First-principles data

PBEsol+D3 gives Sr2Ge3Se8 (C2/m, #12) a calculated E_gap of 0.0 eV.
revPBE0 gives BaP3 (P21/c) a calculated E_gap of 2.8 eV.
HSEsol predicts that La2FeRhO6 (R-3, #148) has a calculated E_gap of 2.3 eV.
mTASK gives InAlSe2 (I-42d, #122) (at 0.5 GPa) a calculated E_gap of 2.6 eV.
hybrid DFT (HSE06) predicts that Ca2CuO3 (Immm) (at 10 GPa) has a calculated E_gap of 0.0 eV. As measured, Ca2CuO3 (Immm) at ambient pressure has a band gap of 1.7 eV (electron spectroscopy).
HSE06+D3(BJ) predicts that C7H4NiO2S7 (C2/c) has a calculated E_gap of 0.9 eV.
DFT (PBEsol) predicts that V2PdAsS4 (P312, #149) has a calculated E_gap of 0.0 eV.
rev-vdW-DF2 gives Ga3AlSe3S (P3m1, #156) (-1.5% biaxial strain in the (0001) plane) a calculated E_gap of 1.1 eV.
hybrid DFT (HSE06) predicts that In3AlN2As2 (Pm, #6) (on the lattice of Ga3AlN2As2) has a calculated E_gap of 0.0 eV.
HSE06@PBE predicts that PbSe (Cmcm) has a calculated E_gap of 1.2 eV. In the lab, PbSe (cubic, Fm-3m) shows a band gap of 0.28 eV (298 K).
r2SCAN-L predicts that MgMnRh2 (Fm-3m, #225) (remark: not the ground state) has a calculated E_gap of 0.0 eV.
optPBE-vdW predicts that Mg2KAlTe4 (I-42m, #121) has a calculated E_gap of 1.6 eV.